DFT (PBEsol) gives InGaAsSb [Pmm2] a calculated band gap of 0.0 eV.

DFT (PBE) predicts that CaAg2GeO4 [I-42m] (+0.8% uniaxial strain along [100]) has a calculated band gap of 0.4 eV.

r2SCAN meta-GGA predicts that Ba2SnNbO6 [P4/mmm] (remark: doubtful: it includes the strain energy of another functional's geometry) has a formation energy of -2.8 eV/atom.

SCAN gives CoFe [Cmmm] a magnetic moment of 2.3 μB/atom. Experiment gives CoFe (ordered CsCl type, Pm-3m) a saturation moment per atom of 2.5 μB (298 K, atomically ordered, approximate value).

MACE-MPA-0 (machine-learned potential) predicts that In3NSb2 [I-4m2] has a volume of 28 Å³/atom.

DFT (PBE) gives Hf3TiN2 [Amm2] (+1.2% uniaxial strain along [001]) a volume of 15 Å³/atom.

PBE0 predicts that B2AsSb [P3m1] has a calculated smallest direct gap of 2.561 eV.

EAM (force field) predicts that Ni [Fm-3m] (+1.6% [001] uniaxial strain) has an energy relative to the unstrained cell of 1.193 meV/atom and a uniaxial stress, positive in tension of 2.284 GPa.

DFT (PBEsol) gives Ni3Cu3Sn2 [Amm2] (under biaxial strain of -0.75% in the (001) plane) a longest distance from Sn to its first shell of neighbours of 2.703 Å and a strain normal to the (001) plane of 0.804 %.

MS2 predicts that NaAs2 [Fd-3m] (remark: doubtful) has a density of states within about 0.2 eV of the Fermi level of 0.272 states/eV per atom.

PW91 predicts that GaAlPSb [R3m] has a calculated band gap of 0.3 eV.

DFT (PBEsol) predicts that β-Si3N4 [P63/m] (external pressure of 9 GPa) has a lowest optical phonon at the zone centre (negative if imaginary) of 166.4 cm⁻¹ and a mean electronic relative permittivity of 4.262. In experiments on Si3N4 (P63/m) at ambient pressure, the electronic permittivity is 4.

DFT (PBEsol) gives HfTi3O8 [Cmmm] (-0.5% biaxial strain in the (001) plane) a volume of 11 Å³/atom.

DFT (PBEsol) predicts that Sc2SbFeO6 [Cm] has a magnetic moment of 0.5 μB/atom.

SCAN predicts that SnSi3C2Ge2 [Pmm2] has a volume of 17 Å³/atom.

MACE-MPA-0 (machine-learned potential) gives Ti5C2N3 [I4/mmm] a bulk modulus of 266 GPa.

DFT (PBEsol) predicts that BZrN2Cl [I-4m2] has a lattice constant a of 3.924 Å, a lattice constant c of 8.785 Å, a density of 4.063 g/cm³ and a mean distance to the nearest neighbour of 1.791 Å.

DFT (PBEsol) gives HfSiO4 [P-6m2] (under biaxial strain of -4.5% in the (0001) plane) a calculated smallest direct gap of 4.513 eV.

DFT (PBEsol) predicts that Ca2InTaO6 [I4/m] (remark: doubtful) has a hole mass (harmonic mean over directions) of 4.427 m_e.

PBE+D3(BJ) predicts that HgZnBiI [P3m1] (remark: without LO-TO splitting) has a highest zone-center phonon of 180 cm-1.

HSE06@PBE predicts that WO3 [Pm-3m] has a calculated band gap of 2.2 eV. As measured, WO3 (phase not stated) has a band gap of 2.7 eV (indirect, approximate).

PET-MAD-S 1.6 (machine-learned potential) predicts that TcO3 [Pm-3m] has a longitudinal speed of sound in a polycrystal of 9.231 km/s, a transverse speed of sound in a polycrystal of 5.226 km/s and an elastic Debye temperature of 735.9 K.

PBE+U predicts that InCu7O4 [P2/m] (+3% biaxial strain in the (100) plane, other dimensions held) has a hole mass (harmonic mean over directions) of 1.016 m_e.

DFT (PBE) gives GaTiTaO6 [P42nm] an electron effective mass of 1.03 m_e.